First-principles data

- Na4In2SbAs [P4/mmm]: GGA-PBE calculated band gap 0.00 eV
- WSSe [Cm, no. 8], under biaxial strain of +0.8% in the (100) plane: PBE+D3(BJ) calculated band gap 0.80 eV; vs observed: WSSe (P3m1): optical gap = 1.89 eV (film, 1 layer, 4 K, reflectance contrast and photoluminescence)
- Y2S2Te [I4/mmm, no. 139], at a pressure of 2 GPa: HSE06@PBE calculated smallest direct gap 1.769 eV
- SnZnSe2 [R-3m]: GGA-PBEsol energy of formation -0.40 eV/atom